Q: What does GGA-PBEsol give for delafossite silver indium oxide (remark: doubtful)?
A: The average κ$_{L}$ at room temperature is 17.32 W/(m K), the c-axis lattice thermal conductivity at room temperature is 21.61 W/(m K) and the directionally averaged lattice thermal conductivity at room temperature without isotope scattering is 17.40 W/(m K).

Experimentally, unstrained LaAlO3 (R-3c) has a thermal conductivity of 9 W/(m K) (295 K) and a thermal conductivity of 0.32 W/(cm K) (single crystal, substrate at superconducting YBCO bolometer operating temperature).
Q: What does PET-OMat-S (machine-learned potential) give for rhombohedral lanthanum aluminium oxide (R$\bar{3}$c) ((0001)-plane biaxial strain: -0.5%)?
A: The average κ$_{L}$ at room temperature is 6.548 W/(m K), the lattice thermal conductivity perpendicular to the c axis at room temperature is 5.959 W/(m K), the c-axis lattice thermal conductivity at room temperature is 7.725 W/(m K) and the directionally averaged lattice thermal conductivity at room temperature without isotope scattering is 6.553 W/(m K).

Task: estimate the PET-OMat-S (machine-learned potential) result for CaCdC2O6 (R-3).
Answer: average κ$_{L}$ at room temperature 3.053 W/(m K), lattice thermal conductivity perpendicular to the c axis at room temperature 3.245 W/(m K), c-axis lattice thermal conductivity at room temperature 2.669 W/(m K) and directionally averaged lattice thermal conductivity at room temperature without isotope scattering 3.080 W/(m K)

Q: What does GGA-PBEsol give for α-dilithium oxide ((001)-plane biaxial strain: +2%) (remark: doubtful)?
A: The average κ$_{L}$ at room temperature is 14.35 W/(m K), the lattice thermal conductivity perpendicular to the c axis at room temperature is 14.60 W/(m K), the c-axis lattice thermal conductivity at room temperature is 13.84 W/(m K) and the directionally averaged lattice thermal conductivity at room temperature without isotope scattering is 14.65 W/(m K).

Experiment gives unstrained ZnO (P63mc) a thermal conductivity of 54 W/(m K) (single crystal, along c, 300 K). Experiment gives unstrained ZnO (wurtzite, P63mc) a thermal conductivity of 0.54 W/(cm K) (300 K) and a thermal conductivity of 60 W/(m K) (in the basal plane).
Q: What does PET-OMat-S+D3(BJ) (machine-learned potential) give for wurtzite zinc monoxide (P6$_{3}$mc) ((0001)-plane biaxial strain: +0.75%)?
A: The average κ$_{L}$ at room temperature is 46.47 W/(m K), the lattice thermal conductivity perpendicular to the c axis at room temperature is 43.71 W/(m K), the c-axis lattice thermal conductivity at room temperature is 51.98 W/(m K) and the directionally averaged lattice thermal conductivity at room temperature without isotope scattering is 51.37 W/(m K).

Q: What does PET-OMat-S (machine-learned potential) give for SiGeO4 (Cmmm)?
A: The average κ$_{L}$ at room temperature is 42.29 W/(m K) and the directionally averaged lattice thermal conductivity at room temperature without isotope scattering is 43.98 W/(m K).

Q: What does GGA-PBEsol give for Li2CN2 (I4/mmm) (remark: doubtful)?
A: The average κ$_{L}$ at room temperature is 15.52 W/(m K), the c-axis lattice thermal conductivity at room temperature is 13.33 W/(m K) and the directionally averaged lattice thermal conductivity at room temperature without isotope scattering is 15.79 W/(m K).

Q: What does PET-MAD-S 1.6 (machine-learned potential) give for GaAl$_{2}$P$_{2}$As (P3m1) ((0001)-plane biaxial strain: +2%)?
A: The average κ$_{L}$ at room temperature is 38.28 W/(m K), the lattice thermal conductivity perpendicular to the c axis at room temperature is 42.30 W/(m K), the c-axis lattice thermal conductivity at room temperature is 30.23 W/(m K) and the directionally averaged lattice thermal conductivity at room temperature without isotope scattering is 38.81 W/(m K).

Task: estimate the PET-OMAD-S (machine-learned potential) result for Ga3AlN4 (I-42m).
Answer: average κ$_{L}$ at room temperature 103.2 W/(m K), lattice thermal conductivity perpendicular to the c axis at room temperature 105.1 W/(m K), c-axis lattice thermal conductivity at room temperature 99.48 W/(m K) and directionally averaged lattice thermal conductivity at room temperature without isotope scattering 112.4 W/(m K)

In the lab, Sr2TiO4 (I4/mmm) shows a thermal conductivity of 2.9 W/(m K) (film, 200 nm, along c, 295 K, time-domain thermoreflectance).
Q: What does PET-MAD-S 1.6 (machine-learned potential) give for Ruddlesden-Popper distrontium titanate (I4/mmm) ((001)-plane biaxial strain: -2%)?
A: The average κ$_{L}$ at room temperature is 7.338 W/(m K), the lattice thermal conductivity perpendicular to the c axis at room temperature is 8.422 W/(m K), the c-axis lattice thermal conductivity at room temperature is 5.168 W/(m K) and the directionally averaged lattice thermal conductivity at room temperature without isotope scattering is 7.371 W/(m K).

In the lab, LiAlO2 (P41212) shows a thermal conductivity of 13.5 W/(m K) (300 K, experimental value quoted from Ortiz et al.).
Q: What does PET-MAD-S 1.6+D3(BJ) (machine-learned potential) give for α-lithium aluminium oxide (R$\bar{3}$m)?
A: The average κ$_{L}$ at room temperature is 28.77 W/(m K), the lattice thermal conductivity perpendicular to the c axis at room temperature is 36.93 W/(m K), the c-axis lattice thermal conductivity at room temperature is 12.46 W/(m K) and the directionally averaged lattice thermal conductivity at room temperature without isotope scattering is 30.35 W/(m K).

In the lab, InP (F-43m) shows a thermal conductivity of 68 W/(m K) (zincblende, 298 K).
Task: estimate the PET-OMat-S+D3(BJ) (machine-learned potential) result for zinc-blende indium monophosphide.
Answer: average κ$_{L}$ at room temperature 66.26 W/(m K) and directionally averaged lattice thermal conductivity at room temperature without isotope scattering 66.93 W/(m K)

When ZnS (F-43m) at ambient pressure is measured, the thermal conductivity is 27 W/(m K) (300 K).
Q: What does GGA-PBEsol give for zinc-blende ZnS (F-43m) (at 4.5 GPa)?
A: The average κ$_{L}$ at room temperature is 45.32 W/(m K) and the directionally averaged lattice thermal conductivity at room temperature without isotope scattering is 54.76 W/(m K).

In the lab, unstrained B6P (rhombohedral, R-3m) shows a thermal conductivity of 0.38 W/(cm K). In the lab, unstrained B6P (boron carbide type, R-3m) shows a thermal conductivity of 38 W/(m K) (polycrystal, 300 K).
Q: What does PET-OMat-S (machine-learned potential) give for B$_{6}$P (boron subphosphide) (R$\bar{3}$m) ((0001)-plane biaxial strain: +2.4%)?
A: The average κ$_{L}$ at room temperature is 140.2 W/(m K), the lattice thermal conductivity perpendicular to the c axis at room temperature is 146.5 W/(m K), the c-axis lattice thermal conductivity at room temperature is 127.6 W/(m K) and the directionally averaged lattice thermal conductivity at room temperature without isotope scattering is 155.2 W/(m K).

Experiment gives ZnSe (F-43m) at ambient pressure a thermal conductivity of 19 W/(m K) (298 K).
Q: What does GGA-PBEsol give for zinc-blende ZnSe (F-43m) (at 0.5 GPa)?
A: The average κ$_{L}$ at room temperature is 20.96 W/(m K) and the directionally averaged lattice thermal conductivity at room temperature without isotope scattering is 22.09 W/(m K).

Experimentally, BAs (F-43m) has a thermal conductivity of 1300 W/(m K) (zincblende, single crystal, 298 K, nearly defect-free).
Task: estimate the GGA-PBEsol result for cubic boron monoarsenide.
Answer: average κ$_{L}$ at room temperature 1218 W/(m K) and directionally averaged lattice thermal conductivity at room temperature without isotope scattering 1397 W/(m K)